Calculated properties

[DFT-r2SCAN] orthorhombic Li5PS4Cl2 [Amm2], -0.75% uniaxial deformation along [010]: conduction-band effective mass = 1.17 m_0
[PBE+D4] GaAl3N4 [Pm], -2% biaxial strain in the (010) plane: calculated energy gap = 3.67 eV [observed: Al0.75Ga0.25N (alloy, wurtzite, P63mc): band gap = 5.25 eV (film, 300 K, deep-UV photoluminescence)]
[PET-OMat-S (machine-learned potential)] tetragonal HgZnTe2 [P-4m2], (110) biaxial strain, ε = -3% (remark: without LO-TO splitting): highest Γ-point phonon frequency = 167 cm-1
[MACE-MPA-0 (machine-learned potential)] HfWCTi [R3m]: atomic volume = 15.1 Å3/atom
[MACE-MPA-0 (machine-learned potential)] trigonal Ge2PbC3 [P3m1], -1.5% uniaxial deformation along [0001] (remark: doubtful: it relaxed to a cell whose proportions differ from the given one's by over 8%): strain energy = 1.168 meV atom⁻¹, longitudinal stress in uniaxial tension (+) or compression (−) = -1.718 GPa
[DFT-PBEsol] trigonal MgIn2HfO6 [P-3m1], +1.5% uniaxial deformation along [11-20]: static dielectric constant ε0 = 19.8
[optB88-vdW] cubic tantalum(IV) selenide [Pa-3]: electronic density of states near the Fermi level (within about 0.4 eV) = 1.029 states/eV per atom, arithmetic mean of the Voigt and Reuss shear moduli = 37.62 GPa, Young's modulus E in the Hill approximation = 100.9 GPa, relative energy vs. the 2H polytype = 453.8 meV atom⁻¹, Poisson's ratio (Voigt–Reuss–Hill average) = 0.341, vL (polycrystal) = 4.277 km s⁻¹
[DFT-r2SCAN] AlPO4 [I-4]: heat of formation = -2.85 eV per atom [observed: AlPO4 (hexagonal, P3121): formation enthalpy = -1733 kJ/mol (298 K)]
[PET-OMat-S (machine-learned potential)] CoIrGeSi [Pmm2]: heat of formation = -0.23 eV per atom
[DFT-PBEsol] PbFBr [P4/nmm]: D_calc = 7.826 g/cm³, average nearest-neighbor distance ⟨dNN⟩ = 2.749 Å, cell length a = 4.146 Å, c-axis length = 7.558 Å, mean Br-site bond distance (CN = 13) = 3.410 Å [observed: a = 4.188, c = 7.605 Å (tetragonal)]
[WC] trigonal HfZrN2 [P3m1], under an applied pressure of 12 GPa: electronic density of states near the Fermi level (within about 0.4 eV) = 0.245 states/eV per atom
[DFT-r2SCAN] tetragonal TiNiCuCd [P4mm]: electronic density of states near the Fermi level (within about 0.2 eV) = 0.427 states/eV per atom, avg. Fermi velocity vF = 4.545 10⁵ m/s
[PBE+D3(BJ)] hexagonal PbZnTe2 [P-6m2], under an applied pressure of 1.5 GPa: volume change = -6.689 %
[GFN1-xTB (tight binding)] trigonal Bi2TeSe [P3m1], -4.5% uniaxial deformation along [1-100]: strain energy = 7.094 meV atom⁻¹, longitudinal stress in uniaxial tension (+) or compression (−) = -1.702 GPa
[DFT-PBE] monoclinic Ni2InSb [P21]: electronic density of states near the Fermi level (within about 0.2 eV) = 0.465 states/eV per atom
[DFT-r2SCAN] orthorhombic In2Sb2Se3Te3 [Imm2], -2% uniaxial deformation along [001]: cell length a = 4.291 Å, length of lattice vector b = 5.996 Å, c-axis length = 21.99 Å, D_calc = 6.415 g/cm³, average nearest-neighbor distance ⟨dNN⟩ = 2.912 Å, minimum first-shell coordination distance d_min of Te = 2.997 Å
[HSE06@PBE] BiSbSeTe2, sheet, +1% biaxial strain in its plane (remark: doubtful): electron affinity = 4.10 eV
[DFT-PBEsol] rhombohedral gallium sesquiselenide [R-3c], under an applied pressure of 2 GPa: cell length a = 6.434 Å, c-axis length = 17.35 Å, D_calc = 6.028 g/cm³, average nearest-neighbor distance ⟨dNN⟩ = 2.504 Å, minimum first-shell coordination distance d_min of Ga = 2.504 Å, maximum first-shell bond length around gallium = 2.648 Å
[DFT-PBE] monoclinic PtPdAu2 [P2/m], [001] axis strained by +1.5%, remaining dimensions unchanged: electronic density of states near the Fermi level (within about 0.2 eV) = 0.662 states/eV per atom, avg. Fermi velocity vF = 4.821 10⁵ m/s, strain energy = 2.836 meV atom⁻¹, longitudinal stress in uniaxial tension (+) or compression (−) = 3.405 GPa
[MACE-MPA-0 (machine-learned potential)] tetragonal La2ScAlO6 [P4/mmm], under an applied pressure of 3 GPa: atomic volume = 12.1 Å3/atom
[DFT-PBE] SbNbC2, sheet: conduction-band effective mass = 0.26 m_0
[DFT-PBE] rhombohedral Sb [R-3m], -1% biaxial strain in the (0001) plane (remark: without LO-TO splitting): highest Γ-point phonon frequency = 147 cm-1 [observed: Sb (R-3m): highest zone-centre phonon = 150 cm⁻¹ (at room temperature, by Raman spectroscopy, on crystalline antimony of 99.999% purity)]
[CHGNet 0.3.0 (machine-learned potential)] low cristobalite (silicon(IV) oxide), (001) biaxial strain, ε = +3.6%: atomic volume = 16.8 Å3/atom [observed: unstrained SiO2 (P41212): volume = 14.27 Å³/atom (296 K, diffraction)]
[DFT-PBEsol] rhombohedral NaTiNBr [R3m], (0001) biaxial strain, ε = -1.5%: cell length a = 3.260 Å, c-axis length = 20.14 Å, D_calc = 4.427 g/cm³, average nearest-neighbor distance ⟨dNN⟩ = 2.337 Å, minimum first-shell coordination distance d_min of N = 2.015 Å, maximum first-shell bond length around nitrogen = 2.015 Å
[DFT-PBE] monoclinic yttrium monoaluminate [C2/m]: atomic volume = 12.1 Å3/atom [observed: YAlO3 (P63/mmc): volume = 12.34 Å³/atom (diffraction)]
[DFT-PBEsol] trigonal HfMoN2 [P-3m1] (remark: doubtful): avg. Fermi velocity vF = 3.798 10⁵ m/s
[PBE0@PBE] cubic SnSi3C4 [P-43m]: calculated lowest direct band-gap energy E_dir = 3.155 eV
[DFT-PBE] tetragonal Fe2CoNi [P4/mmm], [100] axis strained by -2.25%, remaining dimensions unchanged: D(EF) = 1.173 states/eV per atom, avg. Fermi velocity vF = 2.886 10⁵ m/s, DOS spin polarization near EF = -23.96 %, largest local magnetic moment (spin contribution) = 2.471 μB
[LDA+SOC] trigonal HfZrS2Se2 [P3m1]: atomic volume = 22.2 Å3/atom
[DFT-PBEsol] GaAl [Cm]: atomic volume = 16.9 Å3/atom
[DFT-r2SCAN] rhombohedral TiWCo4 [R-3m]: D_calc = 10.46 g/cm³, average nearest-neighbor distance ⟨dNN⟩ = 2.474 Å, cell length a = 4.707 Å, c-axis length = 23.21 Å, mean W-site bond distance (CN = 16) = 2.792 Å
[rVV10] Ge2SiC [P-6m2]: cell length a = 3.734 Å, c-axis length = 7.504 Å, D_calc = 3.397 g/cm³, average nearest-neighbor distance ⟨dNN⟩ = 2.156 Å, minimum first-shell coordination distance d_min of Si = 2.156 Å, maximum first-shell bond length around silicon = 2.156 Å